{"formula": "orthorhombic vanadium germanide V₅Ge", "sg": "Cmmm, No. 65", "xc": "GGA-PBEsol", "volume per atom [Å³ per atom]": 13.0}
{"formula": "tetragonal yttrium orthoniobate", "sg": "I4₁/a, No. 88", "experiment": "YNbO4 (C2/c): volume = 12.36 Å³/atom (diffraction)", "xc": "HSE", "volume per atom [Å³ per atom]": 12.3}
{"formula": "monoclinic lithium hydroselenide (LiHSe)", "sg": "Cc, No. 9", "case": "-0.8% axial strain in the [001] direction", "xc": "optB88-vdW", "volume per atom [Å³ per atom]": 18.1}
{"formula": "Hf2Zr2S3Se5", "sg": "P3m1", "case": "+3% biaxial strain in the (0001) plane", "xc": "rVV10", "volume per atom [Å³ per atom]": 25.8}
{"formula": "orthorhombic intermetallic La₂PdCuZn₄", "sg": "Amm2, No. 38", "xc": "GGA-PBEsol", "volume per atom [Å³ per atom]": 18.8}
{"formula": "ZrVW", "sg": "Imma", "xc": "PET-OMat-S (machine-learned potential)", "volume per atom [Å³ per atom]": 17.7}
{"formula": "monoclinic AlB₄N₃P₂", "sg": "Cm, No. 8", "xc": "HSE", "volume per atom [Å³ per atom]": 8.9}
{"formula": "CdCuTeF", "sg": "P4/nmm", "xc": "HSE", "volume per atom [Å³ per atom]": 18.3}
{"formula": "monoclinic intermetallic CuAuAg₄", "sg": "C2/m, No. 12", "xc": "MACE-MPA-0 (machine-learned potential)", "volume per atom [Å³ per atom]": 17.1}
{"formula": "hexagonal intermetallic YZr₃", "sg": "P6̄m2, No. 187", "xc": "GGA-PBEsol", "volume per atom [Å³ per atom]": 24.1}
{"formula": "CsLaIn2I6", "sg": "R3", "xc": "PET-OMAD-S+D3(BJ) (machine-learned potential)", "volume per atom [Å³ per atom]": 43.9}
{"formula": "tetragonal PdBaGeSi₂", "sg": "I4mm, No. 107", "xc": "WC", "volume per atom [Å³ per atom]": 20.2}
{"formula": "HfVTi2N4", "sg": "I4/mmm", "xc": "N12", "remark": "not the ground state; doubtful", "volume per atom [Å³ per atom]": 9.6}
{"formula": "orthorhombic vanadium titanium boride VTiB₂", "sg": "Amm2, No. 38", "case": "10 GPa", "xc": "GGA-PBEsol", "volume per atom [Å³ per atom]": 9.2}
{"formula": "tetragonal Bi₂OS₂", "sg": "P4/nmm, No. 129", "case": "+3% isotropic strain within the (110) plane", "xc": "MACE-MPA-0+D3(BJ) (machine-learned potential)", "volume per atom [Å³ per atom]": 22.5}
{"formula": "VMoN2", "sg": "Amm2", "xc": "r²SCAN", "volume per atom [Å³ per atom]": 9.3}
{"formula": "cotunnite-type plumbous bromide", "case": "4 GPa", "experiment": "PbBr2 (Pnma) at ambient pressure: volume = 30.34 Å³/atom (diffraction)", "xc": "r²SCAN", "volume per atom [Å³ per atom]": 27.8}
{"formula": "SrRu2Si2", "sg": "I4/mmm", "xc": "GGA-PBEsol", "volume per atom [Å³ per atom]": 17.7}
{"formula": "SrCaPt2Ga", "sg": "Imm2", "xc": "SevenNet-0 (machine-learned potential)", "volume per atom [Å³ per atom]": 22.8}
{"formula": "tetragonal vanadium telluride V₂Te", "sg": "P4/nmm, No. 129", "xc": "r2SCAN+D3(BJ)", "volume per atom [Å³ per atom]": 17.8}
{"formula": "cubic lanthanum aluminum oxide La₆Al₂O", "sg": "Fm3̄m, No. 225", "case": "-0.75% axial strain in the [110] direction", "xc": "GGA-PBEsol", "volume per atom [Å³ per atom]": 27.1}
{"formula": "In5AlN6", "sg": "P3m1", "xc": "PET-OMAD-S (machine-learned potential)", "volume per atom [Å³ per atom]": 14.7}
{"formula": "MgZn7S6O2", "sg": "P3m1", "xc": "LDA", "volume per atom [Å³ per atom]": 17.0}
{"formula": "WAs2", "sg": "C2/m", "xc": "OFR2", "volume per atom [Å³ per atom]": 16.9}